## Zr2TiHfO8 in C222
hybrid DFT (HSE06) results
remark: doubtful: it includes the strain energy of another functional's geometry
energy of formation: -3.5 eV per atom

## Ti$_2$CoH$_2$ in No. 139
DFT (r2SCAN) results
density: 5.414 g/cm³
mean distance to the nearest neighbour: 2.048 Å
lattice constant a: 2.968 Å
lattice constant c: 10.91 Å
mean distance from the Co site to its 8 nearest neighbours: 2.593 Å

## TaWSe3Te in P3m1
rVV10 results
density of states within about 0.2 eV of the Fermi level: 0.565 states/eV per atom

## MgCd$_3$SeS$_3$ in No. 38
DFT-LDA results
energy of formation: -0.8 eV per atom

## M'-YTaO$_4$, -1% biaxial strain in the (010) plane
DFT (PBEsol) results
volume: 12 Å³ per atom
experiment: unstrained YTaO4 (P2/c): volume = 12.25 Å³/atom (diffraction)

## Mg$_2$Cd$_3$S$_3$Se$_2$ in No. 160
DFT (PBEsol) results
remark: doubtful
mean electronic relative permittivity: 5.884
long-wavelength refractive index (mean over directions): 2.426

## Y$_2$IrSi in No. 38, +2% uniaxial strain along [001], other dimensions held
DFT (PBEsol) results
calculated band gap: 0.0 eV

## Ag$_2$ZnIn in No. 160
hybrid DFT (HSE06) results
density of states within about 0.2 eV of the Fermi level: 0.251 states/eV per atom
mean Fermi velocity: 13.01 10⁵ m/s